{"compound": "Pd6Al5", "space_group": "Immm", "method": "revTPSS", "volume per atom [Å^3/atom]": 14.7}
{"compound": "tetragonal In3Hg2Ag3Te8", "space_group": "P-4, #81", "method": "r²SCAN+rVV10", "volume per atom [Å^3/atom]": 33.9}
{"compound": "wolframite-type WMgO4", "space_group": "P2/c, #13", "method": "r²SCAN+rVV10", "compression modulus [GPa]": 155, "measured": "bulk modulus 160 GPa (wolframite, powder, high-pressure x-ray diffraction)"}
{"compound": "monoclinic Sc31AsO64", "space_group": "Cm, #8", "method": "r²SCAN", "computed band gap [eV]": 3.15}
{"compound": "delta′-SrSiO3", "space_group": "P21/c, #14", "method": "HSE06", "computed minimum vertical gap between the valence and conduction bands [eV]": 6.53, "computed Eg^SOC [eV]": 6.51}
{"compound": "Lu3SbO7", "space_group": "Cmcm", "method": "HSE06", "computed band gap [eV]": 4.58}
{"compound": "rhombohedral Sc4SbTe3", "space_group": "R-3m, #166", "method": "r²SCAN+rVV10", "computed band gap [eV]": 0.00}
{"compound": "GdAg2", "space_group": "I4/mmm", "method": "r²SCAN", "formation energy [eV/atom]": -0.25}
{"compound": "V3GeN", "space_group": "Cmcm", "method": "HSE06", "computed band gap [eV]": 0.00}
{"compound": "La6Ir3Zn", "space_group": "P21/m", "system": "(10-1) surface", "method": "r²SCAN", "workfunction [eV]": 2.51}
{"compound": "NiRhAl2", "space_group": "P4/mmm", "method": "r²SCAN", "root-mean-square band velocity at EF [10⁵ m/s]": 5.97, "Drude plasma frequency for E ∥ a [eV]": 5.50, "plasma frequency ωp along b [eV]": 5.50, "intraband plasma frequency for c-axis polarisation [eV]": 5.02}
{"compound": "MoBe12", "space_group": "I4/mmm", "method": "r²SCAN", "formation energy [eV/atom]": -0.13}
{"compound": "trigonal AuGeTe", "space_group": "P-3m1, #164", "method": "r²SCAN+D4", "volume per atom [Å^3/atom]": 28.1}
{"compound": "Th2CN", "space_group": "R-3m", "method": "r²SCAN", "Wulff-shape surface energy Σγ_hkl A_hkl/ΣA_hkl [J/m2]": 1.01, "flatness of the equilibrium crystal shape": 1.03, "Wulff shape elongation": 1, "ECS sphericity": 0.83, "formation energy at a particle size of 5 nm [eV/atom]": -0.934}
{"compound": "hexagonal GaScO3", "space_group": "P63cm, #185", "system": "Tc_Sc defect", "method": "the study of a defect (r²SCAN, against HSE06's band edges)", "defect formation energy at mid-gap under the most favorable growth conditions [eV]": -0.35}
{"compound": "Sc2GeN", "space_group": "P63/mmc", "method": "r²SCAN+rVV10", "formation energy [eV/atom]": -1.49}